We ran DFT-LDA on tetragonal beryllium cadmium mercury telluride BeCd$_2$HgTe$_4$ (space group #121) and found that its V/N is 29.8 Å³/atom. When rhombohedral VSe$_2$ (vanadium diselenide) (space group #160) is calculated with rVV10, the V/N is 20.9 Å³/atom. When monoclinic hafnium tantalum palladium silicide HfTa$_3$Pd$_2$Si$_4$ (space group #8) is calculated with HSE, the V/N is 15.3 Å³/atom. When trigonal Cs$_3$F$_2$Cl (space group #164) is calculated with r²SCAN, the V/N is 31.5 Å³/atom. We ran r²SCAN on Cu2CoCrO4 (space group C2/m) (+2.4% biaxial strain in the (001) plane) (remark: doubtful: the run may have ended in a false, metastable or unconverged electronic or spin state) and found that its V/N is 10.7 Å³/atom. We ran GGA-PBEsol on CsRbHgF6 (space group P3m1) and found that its V/N is 18.3 Å³/atom. When monoclinic PbC$_2$N$_2$S$_2$ (space group #15) is calculated with GGA-PBEsol, the V/N is 18.3 Å³/atom. As measured, PbC2N2S2 (C2/c) has a volume of 18.62 Å³/atom (diffraction). We ran GGA-PBEsol on tetragonal Mn$_2$CoGa intermetallic (space group #99) (remark: doubtful) and found that its V/N is 11.4 Å³/atom. We ran GGA-PBEsol on PbNb2GaSb2 (space group P-4m2) and found that its V/N is 20.4 Å³/atom. We ran r2SCAN+D3(BJ) on tetragonal SiI$_4$ (silicon tetraiodide) (space group #121) and found that its V/N is 43.6 Å³/atom. In the lab, SiI4 (Pa-3) shows a volume of 42.98 Å³/atom (diffraction). We ran DFT-LDA on V5Al (space group Cmmm) and found that its V/N is 12.9 Å³/atom. We ran r²SCAN on cubic Pt$_3$Rh intermetallic (space group #221) and found that its V/N is 14.9 Å³/atom. When tetragonal Pd$_2$Al intermetallic (space group #139) is calculated with MACE-MPA-0 (machine-learned potential), the V/N is 14.8 Å³/atom. We ran PBEsol+D3 on monoclinic IBr (iodine monobromide) (space group #14) and found that its V/N is 33.1 Å³/atom. When CrAl3Ga (space group R-3m) is calculated with SCAN, the V/N is 17.8 Å³/atom. When cubic NbRh intermetallic (space group #221) is calculated with DFT-LDA, the V/N is 15.4 Å³/atom. In the lab, NbRh (P4/mmm) shows a volume of 15.38 Å³/atom (diffraction). We ran PET-MAD-S 1.6+D3(BJ) (machine-learned potential) on CsYLuF7 (space group Amm2) and found that its V/N is 17.1 Å³/atom. When triclinic gold germanide Au$_5$Ge (space group #2) is calculated with DFT-LDA, the V/N is 16.8 Å³/atom. We ran PET-MAD-S 1.6 (machine-learned potential) on orthorhombic Nb (niobium) (space group #70) and found that its V/N is 18.3 Å³/atom. Measurements on Nb (Im-3m) find a volume of 18.56 Å³/atom (diffraction). When trigonal TiSi$_2$O$_6$ (space group #162) is calculated with r²SCAN, the V/N is 8.6 Å³/atom. We ran mBEEF on tetragonal TiNi$_2$Al intermetallic (space group #123) and found that its V/N is 12.5 Å³/atom. When orthorhombic ordered PbSe$_{0.6}$Te$_{0.4}$ (space group #71) (at p = 2 GPa) is calculated with DFT-LDA, the V/N is 28.1 Å³/atom. When CuSbS (space group C2/m) (at 3 GPa) is calculated with vdW-DF2, the V/N is 22.9 Å³/atom. When cubic LiTiRhPb intermetallic (space group #216) (at p = 2.5 GPa) is calculated with r²SCAN, the V/N is 15.8 Å³/atom. When rutile magnesium fluoride is calculated with DFT-LDA, the V/N is 10.4 Å³/atom. Experimentally, it has a volume of 10.73 Å³/atom (diffraction). When rhombohedral niobium gold carbide Nb$_2$AuC (space group #166) is calculated with DFT-LDA, the V/N is 14.4 Å³/atom. When rhombohedral Au$_2$SiSb (space group #160) is calculated with r2SCAN-L, the V/N is 21.3 Å³/atom. We ran PET-MAD-S 1.6 (machine-learned potential) on CaMg5As4 (space group P-3m1) and found that its V/N is 22.2 Å³/atom. We ran HSE on tetragonal potassium cadmium indium selenide KCd$_2$InSe$_4$ (space group #121) ((001) in-plane biaxial strain of +3%) (remark: doubtful: it relaxed to a cell whose proportions differ from the given one's by over 8%) and found that its V/N is 31.4 Å³/atom. When ZrPd2Ag (space group I4/mmm) is calculated with r2SCAN-L, the V/N is 17.0 Å³/atom. We ran PET-OMat-S (machine-learned potential) on BaNiO₃ (barium nickel oxide) (space group #186) (uniaxial [112̄0] strain of +1.5%) and found that its V/N is 13.7 Å³/atom. Experimentally, unstrained BaNiO3 (P63mc) has a volume of 13.20 Å³/atom (diffraction). When cubic tantalum indium boride Ta$_3$InB (space group #221) is calculated with PET-MAD-S 1.6 (machine-learned potential), the V/N is 16.6 Å³/atom.